Computed values

crystal, space group, case, functional, remark, volume [Å³/atom], measured
HfTaNbWC4, Cm, -, HSE06 hybrid DFT, -, 11.1, -
Co3Mn2Pd2Ni, P-4m2, -, MACE-MPA-0 (machine-learned potential), -, 12.8, -
CaPb2Se3, I4/mmm, -, r2SCAN meta-GGA, -, 28.6, -
C6H8N2O2, P21/c, at 2 GPa, r2SCAN+rVV10, -, 7.6, "C6H8N2O2 (P21/c) at ambient pressure: volume 8.64 Å³/atom (173 K, diffraction)"
KZrTe2, R3m, -, PET-OMat-S (machine-learned potential), -, 32.0, -
Rb2YBiS4, P2/m, -, PET-OMAD-S (machine-learned potential), -, 27.2, -
ZnTe (zinc telluride), P6_3mc, "(0001) biaxial strain, ε = -1%", AM05, -, 27.8, unstrained ZnTe (F-43m): volume 28.22 Å³/atom (diffraction)
HfV3O6, R-3, "(0001) biaxial strain, ε = -2.4%", HSE06 hybrid DFT, -, 11.4, -
Li2Si3O7 (lithium trisilicate), Pbcm, -, GGA-PBEsol, -, 12.0, "volume 11.95 Å³/atom (298 K, diffraction)"
Zr2PdCu3Al2, P3m1, -, GGA-PBEsol, -, 15.5, -
Mg3Al2S5Se, R3, -, HSE06 hybrid DFT, -, 23.5, -
C7H13Cl2N, P212121, at 0.5 GPa, HSE06+D3(BJ), doubtful: the cell isn't fully relaxed, 8.9, "C7H13Cl2N (P212121) at ambient pressure: volume 9.96 Å³/atom (293 K, diffraction)"
CaCu5-type LaCo5, -, -, GGA-PBEsol, -, 13.7, volume 14.96 Å³/atom (diffraction)
Ga7AlS8, P3m1, +1% biaxial strain in the (0001) plane, rVV10, -, 22.7, -
PdAu6Sn, I4/mmm, -, PET-OMat-S (machine-learned potential), -, 18.2, -
Y2IrPd3, R-3m, P = 12 GPa, GGA-PBEsol, -, 16.8, -
Sc3Ir2Hg3, P-62m, -, vdW-DF-cx, -, 19.0, -
LaCoC2, P4/nmm, -, r2SCAN meta-GGA, -, 12.9, -
BaSrLi2S2F2, P4mm, -, GGA-PBEsol, -, 18.2, -
SnGe2SeTe2, Immm, -, GGA-PBEsol, -, 25.9, -
SrO2 (strontium dioxide), I4/mmm, P = 9 GPa, DFT-LDA, -, 12.1, SrO2 (I4/mmm) at ambient pressure: volume 13.76 Å³/atom (diffraction)
ZrWN2, P-6, -3% biaxial strain in the (0001) plane, r2SCAN meta-GGA, -, 11.3, -
beta-moly disilicide, P6_222, -1.5% strain applied along the [0001] axis, r2SCAN meta-GGA, -, 13.2, unstrained MoSi2 (I4/mmm): volume 13.42 Å³/atom (diffraction)
HfTaZr2Ge2, P4mm, -, GGA-PBEsol, -, 18.4, -
Kr (krypton), P6_3/mmc, P = 8 GPa, r2SCAN+D3(BJ), -, 28.4, -
C6H2F4O2, P2_1/c, P = 0.5 GPa, r2SCAN+rVV10, -, 9.8, -
CO2 (carbon dioxide), C2/c, -, DFT-LDA, -, 13.0, "CO2 (Pa-3): volume 14.82 Å³/atom (150 K, diffraction)"
GeS2, P42/nmc, +1% uniaxial strain along [001], HSE06+D3, -, 23.2, unstrained GeS2 (I-42d): volume 22.88 Å³/atom (diffraction)
CdHg3Te4, Amm2, -, r2SCAN meta-GGA, -, 35.5, -
TlInCuCl2Br2, Cmcm, -, PET-MAD-S 1.6 (machine-learned potential), -, 26.5, -
Rb2AgF5, P4/mmm, -1% strain applied along the [100] axis, PET-OMat-S (machine-learned potential), -, 20.9, -
NiCo3Al4, P4/mmm, -, r2SCAN meta-GGA, -, 11.4, -